{"formula": "CsBa2Ac8Al7Ti2Ta2O34", "sg": "P4/mmm", "xc": "DFT-r2SCAN", "volume [Å3/atom]": 12.7}
{"formula": "SrB3O5F", "sg": "P21", "xc": "DFT-r2SCAN", "volume [Å3/atom]": 9.0}
{"formula": "CuNi2Ge3", "sg": "No. 193", "xc": "DFT-HSE06", "volume [Å3/atom]": 14.3}
{"formula": "Pd5ZnI", "sg": "P4/mmm", "xc": "DFT-r2SCAN", "volume [Å3/atom]": 17.3}
{"formula": "V3SnPb2SrTlO12", "sg": "No. 2", "xc": "DFT-r2SCAN", "volume [Å3/atom]": 16.8}
{"formula": "cubic barium difluoride", "sg": "No. 225", "observed": "volume = 19.86 Å³/atom (diffraction)", "xc": "DFT-r2SCAN", "volume [Å3/atom]": 19.8}
{"formula": "Zr4AlC2", "sg": "P63/mmc", "xc": "DFT-r2SCAN", "volume [Å3/atom]": 17.4}
{"formula": "KC4", "sg": "No. 51", "xc": "r2SCAN+rVV10", "volume [Å3/atom]": 11.4}